Computed values

With PET-MAD-S 1.6 (machine-learned potential), we obtain for KWN2F (P4/mmm) an isotropic shear modulus μ (Hill approximation) of 110.4 GPa, a Hill Young's modulus E_H of 268.4 GPa, an elastic stiffness coefficient c11 of 505.0 GPa, an elastic stiffness coefficient c12 of 73.45 GPa, an elastic stiffness coefficient c13 of 32.89 GPa and an elastic stiffness coefficient c33 of 233.0 GPa. Calculations on Al4 As3 P1 (Cm) with GFN1-xTB (tight binding) yield a compression modulus of 68 GPa. Calculations on LaAgZn (P-6m2) (+2% uniaxial strain along [11-20], other dimensions held) with RPBE yield an electronic density of states near the Fermi level (within about 0.2 eV) of 0.800 states/eV per atom, an E_strain of 2.368 meV/atom and a uniaxial stress σ (positive in tension) of 1.697 GPa. Calculations on ZrMoRu2N2 (P4mm) (at 6 GPa) with PBE yield an electronic density of states near the Fermi level (within about 0.2 eV) of 0.765 states/eV per atom. With SevenNet-0 (machine-learned potential), we obtain for Cl6 Cs1 Rb1 Zr1 (F-43m) a compression modulus of 9 GPa. Calculations on Al1 In1 P1 Sb1 (P3m1) with PBEsol yield an electronic density of states near the Fermi level (within about 0.2 eV) of 0.090 states/eV per atom. In the lab, WSe2 (1H monolayer, P63/mmc) shows a hole mass of 0.42 m_e (monolayer, doped, scanning SET compressibility). With GFN1-xTB (tight binding), we obtain for 2H-WSe2 a hole effective mass m_h* harmonically averaged over directions of 0.770 m₀. When Ni2In (P63/mmc) is measured, the volume is 12.97 Å³/atom (diffraction). With PET-OMat-S (machine-learned potential), we obtain for hexagonal Ni2In (P6_3/mmc) a volume of 14.0 Å³/atom. Calculations on Mn2 Pt1 (Immm) (same cell size and shape as PtNi2) with LDA yield a net magnetization of 0.00 μB/atom. Calculations on Ag1 Nd1 O2 (I4_1/amd) with PBE yield a volume of 16.0 Å³/atom. Calculations on Ge2 Si4 Ta2 W1 (C2) with MACE-MPA-0 (machine-learned potential) yield an enthalpy of formation of -0.30 eV/atom. Calculations on Bi1 Br1 (C2/m) with LDA (remark: doubtful: the gap is so narrow that the bands may be inverted) yield an average electron effective mass of 0.12 m₀. With PBE, we obtain for Al1 As1 Ga1 N1 (P3m1) an electronic density of states near the Fermi level (within about 0.2 eV) of 0.106 states/eV per atom. Calculations on fresnoite (Ba2TiSi2O8) (biaxially strained by +3% in the (001) plane) with r2SCAN (remark: doubtful) yield an average electron effective mass of 3.04 m₀. Calculations on Mo2 Pt3 (P-3m1) (same cell size and shape as Mo2Ru3) with vdW-DF-C09 yield an electronic density of states near the Fermi level (within about 0.2 eV) of 1.303 states/eV per atom. With PBEsol, we obtain for AgCuCoSn (F-43m) (at 5 GPa) (remark: doubtful) a net magnetization of 0.00 μB/atom. Calculations on a two-dimensional (2D) nanosheet of Pt1 Se4 Ti1 (same cell size and shape as SnPtSe4) with PBE yield an ionization potential of 5.70 eV. In the lab, unstrained InN (wurtzite, P63mc) shows a band gap of 0.7 eV (298 K, approximate). With r2SCAN, we obtain for wurtzite InN (P63mc) (+1% biaxial strain in the (0001) plane) (remark: doubtful: so small a gap may close between the k-points) a calculated bandgap energy of 0.03 eV. Calculations on Ni4 P1 Si2 (Pnma) with PBE yield a volume of 11.5 Å³/atom. With MACE-MPA-0 (machine-learned potential), we obtain for Ge1 O6 Sc2 Zn1 (P-6m2) a frequency of the lowest Γ-point optical mode (negative values denote imaginary frequencies) of -42.90 cm-1. With PBEsol, we obtain for C1 Hf1 Si1 Sn1 (P3m1) an electronic density of states near the Fermi level (within about 0.2 eV) of 0.570 states/eV per atom and an average Fermi velocity of 2.837 10⁵ m/s. Calculations on Ni5 Pt1 (Cmmm) (ferromagnetic) with PBE yield a volume of 11.8 Å³/atom. Experiment gives SrSe (Fm-3m) at ambient pressure a volume of 30.23 Å³/atom (diffraction). With SCAN, we obtain for B1 SrSe (at a pressure of 2 GPa) a volume of 29.6 Å³/atom. Calculations on B1 Ca1 Pt6 Zr1 (P4mm) with PBEsol yield a volume of 15.7 Å³/atom.